Calculated properties

Task: estimate the r2SCAN result for SrSi2-type BaSi₂.
Answer: ν_VRH 0.225, polycrystalline P-wave velocity 5.095 km s⁻¹, polycrystalline shear wave velocity 3.035 km s⁻¹ and elastic-constant Debye temperature T_D 340.0 K
When BaSi2 (Pnma) is measured, the longitudinal speed of sound is 4.1 km/s (measured sound velocity) and the Debye temperature is 260 K.

Q: What does HSE06 give for Ca2P2O7 (space group C2/m)?
A: The cell volume per atom is 13.1 Å³/atom.
When Ca2P2O7 (P41) is measured, the volume is 12.27 Å³/atom (diffraction).

Task: estimate the PBEsol result for AlGa₃As₂Sb₂ (space group C2, #5).
Answer: heat of formation -0.22 eV per atom

Q: What does HSE06+D3 give for ordered GaTe₀.₅S₀.₅ (space group P3̄m1, #164)?
A: The lowest Γ-point phonon frequency excluding acoustic modes (imaginary reported as negative) is 13.14 cm^-1.

Task: estimate the LDA result for BaSrAg₂Zn₂ (space group P3̄m1, #164).
Answer: computed band gap 0.00 eV

Q: What does r2SCAN give for SnO2 (space group P6322)?
A: The maximum zone-centre vibrational frequency of the computational cell is 958.1 cm^-1.

Task: estimate the SCAN+rVV10 result for Li₂RhO₂F (space group P3̄m1, #164).
Answer: electron effective mass m* 1.34 mₑ

Q: What does r2SCAN give for Cd4Zn2Se5Te (space group P3m1) (at 0.5 GPa)?
A: The volumetric change is -0.936 %.

Q: What does PBEsol give for InGa₂Sb₃ (space group I4̄m2, #119)?
A: The polycrystalline shear modulus in the Voigt-Reuss-Hill approximation is 26.29 GPa, the VRH Young's modulus is 66.72 GPa, the elastic constant C11 is 87.05 GPa, the elastic constant C12 is 20.86 GPa, the elastic constant C13 is 35.90 GPa and the elastic constant C33 is 73.64 GPa.

Q: What does optB88-vdW give for hexagonal-diamond Ge (space group P63/mmc) (+2.4% biaxial strain in the (11-20) plane) (remark: without LO-TO splitting)?
A: The highest phonon wavenumber at q = 0 (without LO–TO splitting) is 262 cm^-1.
In experiments on unstrained Ge (4-layer polytype, P63/mmc), the highest zone-centre phonon is 299 cm⁻¹ (powder, Raman).

Task: estimate the PBEsol result for VW₂B₂ (space group P4/mbm, #127).
Answer: heat of formation -0.57 eV per atom

Task: estimate the r2SCAN result for MgZr₃ (space group P6̄m2, #187).
Answer: lattice constant a 3.193 angstrom, c lattice constant 10.55 angstrom, crystal density 5.311 g cm⁻³ and average distance from each atom to its closest neighbor 3.166 angstrom

Q: What does WC give for TlGeSbCl₆ (space group P312, #149)?
A: The heat of formation is -0.89 eV per atom.

Task: estimate the PET-OMat-S (machine-learned potential) result for Zr3Ni2Ga (space group P4/mmm).
Answer: cell volume per atom 17.3 Å³/atom

Q: What does LDA give for CdZn₃S₂Se₂ (space group Amm2, #38)?
A: The direction-averaged hole mass m_h (harmonic mean) is 0.281 mₑ, the polycrystalline shear modulus in the Voigt-Reuss-Hill approximation is 27.96 GPa, the VRH Young's modulus is 74.32 GPa, the ν_VRH is 0.329 and the polycrystalline P-wave velocity is 4.636 km s⁻¹.

Q: What does r2SCAN give for BaTe₃ (space group Cmcm, #63)?
A: The heat of formation is -0.99 eV per atom.

Task: estimate the PBEsol result for CrB-type YGe (remark: without LO-TO splitting).
Answer: highest phonon wavenumber at q = 0 (without LO–TO splitting) 212 cm^-1

Q: What does PBEsol give for TiRuRhIn (space group F4̄3m, #216)?
A: The electronic DOS in a window of about ±0.2 eV centered on the Fermi energy is 0.150 states/eV per atom, the polycrystalline shear modulus in the Voigt-Reuss-Hill approximation is 94.58 GPa, the VRH Young's modulus is 246.7 GPa, the elastic constant C11 is 323.9 GPa, the elastic constant C12 is 152.9 GPa and the elastic constant C44 is 101.1 GPa.

Task: estimate the PBEsol result for InB₂P₂Sb (space group P3m1, #156).
Answer: elastic-constant Debye temperature T_D 392.0 K

Q: What does WC give for TaWV₂Ge₂ (space group P4mm, #99)?
A: The computed band gap is 0.00 eV.

Q: What does mBEEF give for K₂TiTeO₆ (space group Fm3̄m, #225)?
A: The cell volume per atom is 12.1 Å³/atom.

Q: What does SCAN+rVV10 give for CsH₂I (space group Pmmn, #59)?
A: The cell volume per atom is 30.1 Å³/atom.

Q: What does MGGAC give for GeC (space group P4₂/mnm, #136)?
A: The computed band gap is 2.77 eV.

Task: estimate the LDA result for Ti₄SiC₂Sb (space group P6̄m2, #187).
Answer: electronic DOS in a window of about ±0.2 eV centered on the Fermi energy 0.478 states/eV per atom